Relaxed structures from a DFT study of Au on Si's site in HfSiO4 (I41/amd)

They can include metastable forms and reference structures, such as a clean host or a free molecule. Learned potentials proposed many of the starting structures, and made any amorphous part.

A periodic cell (AuHf16O64Si15, charge -1), relaxed in r2SCAN with forces of up to 0.38 eV/Å left:
96
Lattice="6.5812 -6.5812 5.9708 6.5812 6.5812 5.9708 -6.5812 -6.5812 5.9708" pbc="T T T"
O 0.466 0.393 0.795
O -1.17 -1.551 2.599
O 1.243 -1.626 2.692
Si -0.003 -1.618 3.737
O 1.258 1.168 3.683
Hf 3.27 1.598 3.779
O 3.378 -0.463 4.128
O 3.317 -2.891 4.181
O -0.013 -2.873 4.782
O -0.167 -0.476 4.884
Hf -0.001 -4.936 5.224
Si 3.287 -1.649 5.225
O 4.46 -5.102 5.565
O -4.462 -4.771 5.57
O 2.064 -4.952 5.666
O -2.063 -4.924 5.668
O 4.527 1.633 5.653
O 2.101 1.686 5.746
O 2.045 -1.619 6.269
O 4.473 -1.561 6.323
Si -3.317 -4.934 6.714
Si 3.319 -4.94 6.713
Hf -0.035 -1.659 6.698
Hf 6.538 -1.665 6.667
Hf 6.626 4.963 6.674
O 6.107 -3.678 6.766
Si 3.339 1.661 6.763
O 0.004 -6.149 7.117
O -0.002 -3.725 7.117
O 6.574 0.426 7.142
O 6.588 2.867 7.143
O -3.309 -6.18 7.758
O 3.385 -6.107 7.849
O 3.309 -3.695 7.759
O 3.318 0.447 7.84
O 3.368 2.892 7.819
O -3.386 -3.766 7.852
Hf -3.279 -8.24 8.211
Hf 3.327 -8.191 8.214
Si 0.002 -4.937 8.204
Au 6.603 -4.917 8.21
Hf 3.278 -1.634 8.21
Si 6.582 1.647 8.216
O -1.199 -8.199 8.58
O 1.249 -8.15 8.601
O -1.248 -1.725 8.601
O 1.198 -1.673 8.581
O 7.752 -1.741 8.57
O 5.339 -1.663 8.661
O -1.218 -4.943 9.279
O 1.222 -4.929 9.277
O 5.369 1.648 9.302
O 7.793 1.641 9.304
Si 0.017 -8.179 9.656
O 5.329 -4.474 9.652
Si -0.018 -1.693 9.657
Si 6.584 -1.673 9.707
Hf 9.858 1.612 9.718
Hf 3.303 1.679 9.723
Hf 3.318 -4.895 9.75
O 3.339 -9.394 10.081
O 3.309 -6.977 10.143
O 9.854 -2.895 10.142
O 3.208 -2.829 10.097
O 9.824 -0.481 10.08
O 3.263 -0.401 10.151
O 0.038 -9.418 10.672
O -0.044 -0.454 10.673
O -0.013 -6.991 10.766
O 0.012 -2.881 10.767
O 6.596 -0.42 10.755
O 6.746 -2.817 10.851
Hf -0.001 -11.518 11.117
Si 3.277 -8.214 11.195
Hf 0.005 -4.935 11.197
Si 9.885 -1.66 11.196
Si 3.294 -1.643 11.195
Hf 6.579 -4.941 11.274
O 2.057 -4.923 11.625
O 4.483 -4.978 11.72
O 2.04 -8.246 12.247
O 4.535 -1.673 12.239
O 11.121 -1.628 12.249
O 4.457 -8.277 12.31
O 2.108 -1.73 12.293
O 8.706 -1.599 12.311
Si 3.243 -4.954 12.735
Hf 6.614 -1.633 12.672
O 6.575 -6.17 13.134
O 6.591 -3.703 13.132
O 3.212 -6.186 13.791
O 3.263 -3.738 13.81
Hf 3.254 -8.263 14.176
Si 6.581 -4.936 14.181
O 5.347 -4.945 15.228
O 7.815 -4.928 15.229

A periodic cell (AuHf16O64Si15, charge +1), relaxed in r2SCAN with forces of up to 0.19 eV/Å left:
96
Lattice="6.5812 -6.5812 5.9708 6.5812 6.5812 5.9708 -6.5812 -6.5812 5.9708" pbc="T T T"
O -1.201 -1.575 2.639
O 1.202 -1.573 2.64
Si 0 -1.617 3.742
Hf 3.364 1.641 3.759
O 3.283 -2.849 4.137
O 3.304 -0.416 4.158
O 0 -2.865 4.787
O -0.001 -0.449 4.873
Hf -0.001 -4.936 5.224
Si 3.296 -1.643 5.226
O -4.499 -4.932 5.589
O 4.494 -4.935 5.582
O 4.534 1.646 5.647
O -2.075 -4.936 5.664
O 2.075 -4.938 5.662
O 2.097 1.649 5.739
O 2.089 -1.657 6.315
O 4.523 -1.637 6.293
Si -3.321 -4.938 6.711
Si 3.321 -4.938 6.709
Hf 0 -1.67 6.705
Hf 6.582 -1.56 6.682
Hf 6.583 4.877 6.698
O 6.575 -6.144 6.779
O 6.563 -3.693 6.759
Si 3.342 1.645 6.759
O 0.001 -6.148 7.109
O 0.001 -3.726 7.111
O 6.581 0.446 7.147
O 6.582 2.86 7.149
O -3.356 -6.14 7.812
O 3.358 -6.139 7.811
O -3.369 -3.737 7.816
O 3.368 -3.738 7.814
O 3.354 0.42 7.821
O 3.354 2.868 7.822
Hf -3.296 -8.223 8.209
Hf 3.296 -8.222 8.213
Si 0.002 -4.938 8.184
Au 6.594 -4.89 8.21
Hf 3.296 -1.652 8.211
Si 6.582 1.652 8.236
O -1.224 -8.162 8.596
O 1.225 -8.161 8.596
O -1.224 -1.704 8.604
O 1.224 -1.703 8.602
O 5.38 -1.716 8.605
O 7.782 -1.72 8.604
O -1.205 -4.935 9.273
O 1.209 -4.935 9.272
O 5.37 1.645 9.31
O 7.792 1.645 9.311
O 5.362 -4.98 9.648
Si 0 -8.173 9.658
O 7.81 -4.992 9.653
Hf 3.222 -4.94 9.731
Si 0 -1.692 9.666
Si 6.581 -1.677 9.708
Hf 3.313 1.645 9.72
Hf 9.849 1.646 9.714
O 3.298 -9.431 10.109
O 3.281 -6.997 10.129
O 3.285 -2.878 10.125
O 9.878 -2.878 10.125
O 3.299 -0.443 10.109
O 9.863 -0.445 10.108
O 0.001 -9.42 10.673
O 0 -0.447 10.691
O 0 -6.981 10.77
O 0 -2.883 10.776
O 6.584 -2.86 10.824
O 6.582 -0.433 10.758
Hf -0.001 -11.515 11.014
Si 3.285 -8.224 11.196
Hf 0.004 -4.93 11.197
Si 3.286 -1.653 11.195
Si 9.877 -1.653 11.195
Hf 6.582 -4.945 11.377
O 2.05 -4.935 11.617
O 4.488 -4.934 11.707
O 2.057 -8.22 12.262
O 4.492 -8.239 12.285
O 2.061 -1.654 12.265
O 11.102 -1.655 12.265
O 4.495 -1.642 12.28
O 8.669 -1.641 12.281
Si 3.242 -4.937 12.728
Hf 6.581 -1.626 12.671
O 6.582 -6.175 13.149
O 6.582 -3.697 13.147
O 3.229 -6.162 13.79
O 3.231 -3.713 13.791
Hf 3.285 -8.233 14.178
Si 6.582 -4.935 14.181
O 5.342 -4.938 15.214
O 7.821 -4.937 15.214

A periodic cell (AuHf16O64Si15, charge -3), relaxed in r2SCAN with forces of up to 0.12 eV/Å left:
96
Lattice="6.5812 -6.5812 5.9708 6.5812 6.5812 5.9708 -6.5812 -6.5812 5.9708" pbc="T T T"
O -1.228 -1.624 2.679
O 1.225 -1.639 2.653
Si 0.012 -1.651 3.725
Hf 3.178 1.643 3.775
O 3.277 -2.859 4.154
O 3.324 -0.439 4.153
O 0 -2.906 4.777
O 0.112 -0.536 4.898
Hf 0.014 -4.961 5.22
Si 3.293 -1.647 5.224
O -4.433 -4.96 5.565
O 2.082 -4.965 5.625
O 4.488 -4.896 5.618
O -2.047 -4.944 5.661
O 4.53 1.647 5.669
O 2.091 1.652 5.779
O 4.504 -1.668 6.302
O 2.091 -1.634 6.309
Hf 6.586 -1.637 6.626
Si -3.295 -4.939 6.719
Si 3.296 -4.921 6.729
Hf 0.01 -1.669 6.703
Hf 6.584 5.049 6.666
O 6.874 -3.564 6.809
Si 3.341 1.655 6.767
O 6.698 -6.223 6.878
O 0.008 -6.162 7.114
O 0.019 -3.743 7.116
O 6.607 0.45 7.116
O 6.58 2.874 7.139
O -3.309 -6.161 7.78
O 3.271 -6.157 7.778
O -3.317 -3.706 7.77
O 3.105 -3.693 7.773
O 3.338 0.425 7.826
O 3.353 2.877 7.835
Hf -3.312 -8.204 8.205
Hf 3.296 -8.203 8.211
Si -0.008 -4.955 8.211
Hf 3.292 -1.651 8.205
Si 6.59 1.657 8.2
Au 5.866 -4.388 8.267
O -1.236 -8.167 8.571
O 1.211 -8.188 8.571
O -1.237 -1.717 8.568
O 1.214 -1.68 8.59
O 7.801 -1.645 8.629
O 5.346 -1.519 8.622
O 1.198 -4.974 9.297
O -1.229 -4.937 9.268
O 5.379 1.625 9.294
O 7.799 1.628 9.293
O 7.867 -5.018 9.529
Si -0.013 -8.189 9.636
Si -0.02 -1.692 9.643
O 5.189 -5.527 9.686
Si 6.568 -1.666 9.68
Hf 3.302 1.641 9.711
Hf 9.885 1.649 9.718
Hf 3.307 -4.942 9.763
O 3.29 -9.449 10.127
O 3.152 -7.036 10.108
O 3.312 -2.853 10.096
O 9.877 -2.853 10.114
O 3.276 -0.436 10.117
O 9.885 -0.43 10.111
O -0.032 -9.431 10.627
O -0.04 -0.444 10.631
O -0.013 -6.995 10.746
O -0.004 -2.882 10.739
O 6.545 -2.856 10.792
O 6.596 -0.446 10.774
Hf 6.613 -5.005 11.147
Hf 0.048 -11.546 11.238
Si 3.275 -8.223 11.187
Hf -0.014 -4.917 11.185
Si 3.294 -1.652 11.186
Si 9.875 -1.644 11.189
O 2.06 -4.919 11.628
O 4.497 -4.808 11.75
O 4.512 -8.211 12.236
O 2.09 -8.171 12.28
O 2.083 -1.687 12.253
O 8.657 -1.657 12.258
O 4.503 -1.639 12.261
O 11.079 -1.639 12.272
Si 3.254 -4.902 12.736
Hf 6.579 -1.669 12.659
O 6.574 -6.177 13.119
O 6.602 -3.7 13.133
O 3.259 -6.147 13.782
O 3.212 -3.699 13.823
Hf 3.267 -8.234 14.169
Si 6.581 -4.94 14.177
O 7.821 -4.954 15.231
O 5.341 -4.94 15.222

A periodic cell (AuHf16O64Si15, charge -2, atomic moments summing to 0.9 μB), relaxed in r2SCAN:
96
Lattice="6.5812 -6.5812 5.9708 6.5812 6.5812 5.9708 -6.5812 -6.5812 5.9708" pbc="T T T"
O -1.217 -1.621 2.651
O 1.227 -1.611 2.684
Si -0.011 -1.64 3.732
O 1.38 1.243 3.694
Hf 3.325 1.618 3.831
O 3.381 -0.46 4.141
O 3.293 -2.878 4.166
O -0.01 -2.892 4.785
O -0.082 -0.507 4.892
Hf -0.014 -4.951 5.225
Si 3.287 -1.65 5.224
O 4.43 -5.019 5.558
O -4.507 -4.895 5.628
O -2.087 -4.942 5.652
O 2.045 -4.946 5.665
O 4.535 1.643 5.673
O 2.097 1.689 5.796
O 2.059 -1.643 6.283
O 4.476 -1.557 6.308
Hf 6.554 -1.612 6.619
Si -3.313 -4.944 6.732
Si 3.296 -4.948 6.717
Hf -0.015 -1.668 6.708
Hf 6.58 5.038 6.684
O 6.18 -3.557 6.755
Si 3.341 1.657 6.786
O 6.555 -6.192 6.893
O -0.007 -6.157 7.116
O -0.012 -3.737 7.118
O 6.571 0.452 7.131
O 6.586 2.882 7.147
O -3.286 -6.171 7.787
O 3.316 -6.155 7.799
O -3.287 -3.73 7.816
O 3.325 -3.71 7.765
O 3.334 0.428 7.846
O 3.366 2.878 7.849
Hf -3.299 -8.22 8.21
Hf 3.311 -8.208 8.209
Si 0.02 -4.948 8.209
Au 7.09 -4.429 8.21
Hf 3.298 -1.655 8.21
Si 6.57 1.665 8.212
O -1.215 -8.183 8.574
O 1.234 -8.151 8.571
O -1.231 -1.705 8.598
O 1.219 -1.699 8.586
O 5.347 -1.641 8.633
O 7.789 -1.642 8.603
O -1.193 -4.948 9.288
O 1.237 -4.932 9.273
O 5.361 1.637 9.305
O 7.781 1.633 9.303
O 5.326 -4.965 9.528
Si 0.012 -8.176 9.634
Hf 3.393 -4.938 9.736
Si 0 -1.688 9.657
Si 6.574 -1.668 9.687
Hf 3.278 1.648 9.729
Hf 9.85 1.628 9.714
O 3.293 -9.438 10.119
O 3.274 -7.016 10.132
O 3.277 -2.859 10.112
O 9.856 -2.878 10.124
O 9.852 -0.459 10.101
O 3.269 -0.429 10.133
O 0.045 -9.42 10.624
O -0.002 -6.983 10.747
O -0.008 -0.442 10.656
O 0.003 -2.876 10.759
O 6.623 -2.862 10.792
O 6.576 -0.443 10.768
Hf -0.055 -11.533 11.188
Si 3.278 -8.232 11.197
Hf 6.566 -4.991 11.203
Hf 0.03 -4.905 11.195
Si 3.283 -1.654 11.196
Si 9.868 -1.659 11.194
O 2.061 -4.934 11.632
O 4.494 -4.945 11.735
O 2.059 -8.243 12.267
O 4.478 -8.247 12.291
O 2.078 -1.66 12.279
O 4.508 -1.667 12.258
O 11.084 -1.663 12.26
O 8.661 -1.644 12.272
Si 3.248 -4.937 12.734
Hf 6.585 -1.658 12.662
O 6.573 -6.18 13.132
O 6.575 -3.705 13.128
O 3.23 -6.168 13.793
O 3.237 -3.718 13.806
Hf 3.279 -8.239 14.182
Si 6.579 -4.938 14.181
O 5.338 -4.945 15.229
O 7.812 -4.943 15.233

A periodic cell (AuHf16O64Si15, atomic moments summing to 0.9 μB), relaxed in r2SCAN with forces of up to 0.29 eV/Å left:
96
Lattice="6.5812 -6.5812 5.9708 6.5812 6.5812 5.9708 -6.5812 -6.5812 5.9708" pbc="T T T"
O -1.175 -1.553 2.601
O 1.23 -1.616 2.669
Si 0 -1.622 3.733
Hf 3.314 1.612 3.77
O 3.345 -0.449 4.135
O 3.309 -2.883 4.162
O -0.009 -2.872 4.78
O -0.119 -0.464 4.871
Hf 0.002 -4.94 5.219
Si 3.29 -1.653 5.221
O 4.478 -5.063 5.57
O -4.475 -4.82 5.571
O 4.532 1.633 5.646
O 2.071 -4.953 5.661
O -2.066 -4.928 5.662
O 2.103 1.67 5.734
O 2.06 -1.634 6.28
O 4.494 -1.599 6.307
Si -3.316 -4.938 6.708
Si 3.321 -4.944 6.708
Hf -0.022 -1.668 6.697
Hf 6.557 -1.63 6.67
Hf 6.612 4.908 6.67
O 6.957 -6.174 6.771
O 6.207 -3.708 6.772
Si 3.34 1.652 6.756
O 0.005 -6.151 7.111
O -0.001 -3.729 7.111
O 6.578 0.425 7.139
O 6.588 2.857 7.14
O -3.32 -6.17 7.772
O 3.389 -6.118 7.84
O -3.386 -3.763 7.84
O 3.325 -3.713 7.773
O 3.331 0.434 7.827
O 3.367 2.881 7.814
Hf -3.282 -8.238 8.206
Hf 3.317 -8.207 8.208
Si 0.002 -4.941 8.193
Au 6.585 -4.938 8.207
Hf 3.287 -1.644 8.206
Si 6.584 1.641 8.219
O -1.205 -8.192 8.585
O 1.243 -8.156 8.598
O -1.239 -1.723 8.599
O 1.21 -1.689 8.584
O 5.355 -1.681 8.64
O 7.761 -1.748 8.573
O -1.213 -4.946 9.274
O 1.218 -4.935 9.272
O 5.372 1.643 9.3
O 7.795 1.637 9.301
O 7.817 -5.316 9.641
O 5.351 -4.567 9.641
Si 0.013 -8.183 9.656
Hf 3.272 -4.914 9.744
Si -0.009 -1.698 9.655
Si 6.586 -1.677 9.703
Hf 9.855 1.618 9.712
Hf 3.311 1.665 9.716
O 3.33 -9.408 10.083
O 3.308 -6.985 10.136
O 3.242 -2.85 10.104
O 9.861 -2.895 10.134
O 9.836 -0.474 10.082
O 3.277 -0.417 10.132
O 0.03 -9.422 10.677
O -0.025 -0.459 10.677
O -0.007 -6.992 10.766
O 0.009 -2.888 10.765
O 6.704 -2.835 10.841
O 6.597 -0.428 10.752
Hf 0.002 -11.52 11.063
Si 3.283 -8.221 11.191
Hf 0.004 -4.939 11.193
Si 9.884 -1.66 11.191
Si 3.295 -1.648 11.191
Hf 6.583 -4.941 11.322
O 2.054 -4.932 11.618
O 4.483 -4.967 11.707
O 2.047 -8.246 12.247
O 4.525 -1.665 12.25
O 11.12 -1.635 12.248
O 4.47 -8.27 12.299
O 2.093 -1.701 12.277
O 8.698 -1.613 12.3
Si 3.245 -4.952 12.728
Hf 6.607 -1.632 12.669
O 6.578 -6.177 13.133
O 6.59 -3.703 13.133
O 3.22 -6.182 13.784
O 3.254 -3.733 13.799
Hf 3.268 -8.255 14.173
Si 6.583 -4.94 14.174
O 5.349 -4.947 15.219
O 7.818 -4.934 15.219

A periodic cell (AuHf16O64Si15, atomic moments summing to 0.9 μB), relaxed in r2SCAN with forces of up to 0.37 eV/Å left:
96
Lattice="6.5812 -6.5812 5.9708 6.5812 6.5812 5.9708 -6.5812 -6.5812 5.9708" pbc="T T T"
O 0.416 0.37 0.789
O -1.165 -1.54 2.611
O 1.241 -1.616 2.673
Si 0.014 -1.619 3.739
Hf 3.32 1.628 3.764
O 3.341 -0.438 4.143
O 3.319 -2.872 4.171
O -0.002 -2.864 4.79
O -0.084 -0.446 4.864
Hf 0.011 -4.936 5.23
Si 3.303 -1.643 5.23
O 4.502 -5.033 5.596
O -4.456 -4.808 5.573
O 2.084 -4.95 5.667
O -2.054 -4.926 5.67
O 4.535 1.637 5.651
O 2.102 1.662 5.727
O 2.074 -1.628 6.29
O 4.51 -1.606 6.316
Si -3.305 -4.928 6.716
Si 3.328 -4.932 6.719
Hf -0.008 -1.659 6.702
Hf 6.575 -1.643 6.699
Hf 6.624 4.897 6.662
O 6.316 -3.732 6.818
Si 3.34 1.653 6.756
O 0.016 -6.148 7.122
O 0.012 -3.724 7.119
O 6.593 2.852 7.146
O 6.588 0.419 7.152
O -3.32 -6.161 7.779
O 3.406 -6.112 7.847
O -3.358 -3.751 7.844
O 3.326 -3.706 7.785
O 3.336 0.437 7.831
O 3.362 2.884 7.814
Hf -3.275 -8.231 8.214
Hf 3.323 -8.205 8.217
Au 6.458 -5.085 8.218
Si 0.01 -4.936 8.201
Hf 3.296 -1.64 8.216
Si 6.594 1.637 8.227
O -1.198 -8.192 8.601
O 1.248 -8.167 8.616
O -1.229 -1.729 8.598
O 1.218 -1.685 8.589
O 7.778 -1.732 8.592
O 5.367 -1.675 8.652
O -1.207 -4.945 9.28
O 1.222 -4.936 9.284
O 5.382 1.648 9.307
O 7.804 1.645 9.311
O 7.809 -5.208 9.619
Si 0.018 -8.19 9.675
O 5.322 -4.55 9.665
Si -0.002 -1.7 9.656
Si 6.598 -1.673 9.716
Hf 9.87 1.627 9.726
Hf 3.322 1.67 9.72
Hf 3.272 -4.902 9.767
O 3.345 -9.402 10.089
O 3.31 -6.979 10.141
O 9.872 -2.885 10.144
O 3.245 -2.839 10.113
O 9.858 -0.462 10.099
O 3.286 -0.409 10.142
O 0.026 -9.429 10.703
O -0.031 -0.462 10.672
O 0.003 -6.997 10.781
O 0.018 -2.893 10.768
O 6.606 -0.42 10.761
O 6.707 -2.824 10.86
Hf 0.032 -11.531 11.076
Si 3.294 -8.214 11.198
Hf 0.006 -4.949 11.201
Si 9.894 -1.652 11.202
Si 3.307 -1.64 11.201
Hf 6.575 -4.915 11.324
O 2.055 -4.926 11.634
O 4.485 -4.963 11.729
O 4.486 -8.251 12.299
O 2.062 -8.239 12.258
O 2.105 -1.713 12.285
O 4.535 -1.655 12.262
O 8.706 -1.602 12.311
O 11.127 -1.637 12.261
Si 3.245 -4.946 12.745
Hf 6.614 -1.626 12.682
O 6.583 -6.17 13.139
O 6.598 -3.701 13.145
O 3.223 -6.175 13.801
O 3.261 -3.727 13.814
Hf 3.28 -8.247 14.183
Si 6.589 -4.939 14.186
O 5.358 -4.94 15.233
O 7.827 -4.932 15.229

A periodic cell (AuHf16O64Si15, charge -3), relaxed in r2SCAN with forces of up to 0.12 eV/Å left:
96
Lattice="6.5812 -6.5812 5.9708 6.5812 6.5812 5.9708 -6.5812 -6.5812 5.9708" pbc="T T T"
O -1.227 -1.651 2.649
O 1.224 -1.739 2.636
Si 0.004 -1.634 3.702
Hf 3.261 1.643 3.78
O 3.301 -2.873 4.146
O 3.273 -0.455 4.11
O -0.012 -2.857 4.79
O 0.025 -0.448 4.816
Hf -0.011 -4.924 5.211
Si 3.282 -1.649 5.207
O -4.481 -4.971 5.607
O 4.447 -4.974 5.574
O -2.077 -4.916 5.615
O 2.053 -4.936 5.652
O 4.52 1.615 5.653
O 2.082 1.442 5.762
O 2.075 -1.664 6.287
O 4.494 -1.613 6.272
Hf 6.567 4.907 6.617
Si -3.291 -4.96 6.72
Si 3.295 -4.953 6.715
Hf 6.572 -1.77 6.664
Hf -0.002 -1.63 6.68
O 6.488 -6.314 6.836
Si 3.321 1.584 6.752
O 6.434 -3.664 6.869
O -0.02 -6.139 7.105
O -0.006 -3.72 7.108
O 6.578 0.405 7.13
O 6.565 2.831 7.114
O -3.106 -6.194 7.757
O 3.3 -6.181 7.771
O -3.256 -3.725 7.773
O 3.31 -3.727 7.771
O 3.304 2.839 7.79
O 3.372 0.393 7.852
Hf -3.298 -8.231 8.197
Hf 3.304 -8.234 8.187
Si 0.002 -4.929 8.204
Hf 3.308 -1.681 8.199
Si 6.573 1.62 8.192
Au 7.352 -5.385 8.325
O -1.214 -1.694 8.547
O -1.215 -8.21 8.583
O 1.231 -8.163 8.556
O 1.23 -1.698 8.578
O 5.354 -1.658 8.607
O 7.801 -1.677 8.644
O 1.221 -4.95 9.264
O -1.203 -4.919 9.29
O 7.785 1.65 9.285
O 5.363 1.655 9.283
O 5.291 -4.912 9.518
Si 0.019 -8.199 9.636
Si -0.005 -1.694 9.63
Hf 3.396 -4.948 9.738
O 7.985 -4.219 9.737
Si 6.558 -1.652 9.69
Hf 3.279 1.626 9.707
Hf 9.863 1.633 9.706
O 3.277 -9.454 10.094
O 3.269 -7.033 10.11
O 3.267 -2.865 10.111
O 10.064 -2.842 10.104
O 3.302 -0.445 10.124
O 9.857 -0.435 10.111
O 0.053 -9.449 10.62
O -0.037 -0.459 10.633
O 0.002 -7.011 10.735
O 0.002 -2.894 10.733
O 6.582 -0.393 10.738
O 6.393 -2.757 10.867
Hf 6.547 -4.876 11.14
Hf -0.038 -11.506 11.233
Si 3.28 -8.245 11.18
Hf 0.007 -4.971 11.177
Si 3.285 -1.662 11.19
Si 9.889 -1.657 11.176
O 2.047 -4.95 11.631
O 4.485 -4.932 11.74
O 4.501 -8.229 12.243
O 8.642 -1.691 12.212
O 2.08 -8.259 12.267
O 2.068 -1.66 12.256
O 4.478 -1.66 12.286
O 11.067 -1.667 12.282
Si 3.236 -4.951 12.729
Hf 6.561 -1.633 12.661
O 6.547 -6.18 13.121
O 6.604 -3.706 13.114
O 3.231 -6.178 13.791
O 3.233 -3.728 13.796
Hf 3.283 -8.26 14.176
Si 6.579 -4.945 14.17
O 7.817 -4.966 15.22
O 5.338 -4.923 15.221
